{"compound": "monoclinic ZnBeSi₂Sb₂P₂", "space_group": "C2", "method": "HSE06", "theoretical band gap [eV]": 1.0}
{"compound": "rhombohedral SrCdICl₃", "space_group": "R3m", "method": "optB88-vdW", "theoretical band gap [eV]": 1.6}
{"compound": "monoclinic NbTaBaO₆", "space_group": "Cm", "method": "HSE06", "theoretical band gap [eV]": 5.2}
{"compound": "cubic IrVGe", "space_group": "F4̄3m", "method": "HSE06", "theoretical band gap [eV]": 1.3}
{"compound": "CuAu-ordered InCuS₂", "space_group": "P4̄m2", "system": "ε_biax = +1% in the (001) plane", "experiment": "unstrained InCuS2 (chalcopyrite, I-42d): band gap 1.53 eV (single crystal, 300 K, spectroscopic ellipsometry)", "method": "HISS", "theoretical band gap [eV]": 1.7}
{"compound": "cubic AuAgCa₂", "space_group": "Fm3̄m", "method": "GGA-PBEsol", "theoretical band gap [eV]": 0.0}
{"compound": "trigonal Zn₃Cu₂", "space_group": "P3̄m1", "method": "r²SCAN", "theoretical band gap [eV]": 0.0}
{"compound": "orthorhombic InPt₂Zn", "space_group": "Pmm2", "system": "ε_biax = +1% in the (010) plane", "method": "HSE06", "theoretical band gap [eV]": 0.0}
{"compound": "monoclinic Ga₂Al₃NPAs₃", "space_group": "Cm", "method": "r²SCAN", "theoretical band gap [eV]": 0.8}
{"compound": "RbKAu2Se2", "space_group": "P-3m1", "method": "LDA", "theoretical band gap [eV]": 0.0}
{"compound": "cubic AlN", "space_group": "F4̄3m", "system": "[110]–[001] shear strain: +2.25%", "experiment": "unstrained AlN (zinc blende, F-43m): band gap 5.34 eV (indirect)", "method": "r2SCAN+D3(BJ)", "theoretical band gap [eV]": 3.9}
{"compound": "orthorhombic In₅PAs₄", "space_group": "Imm2", "method": "HISS+SOC", "theoretical band gap [eV]": 0.9}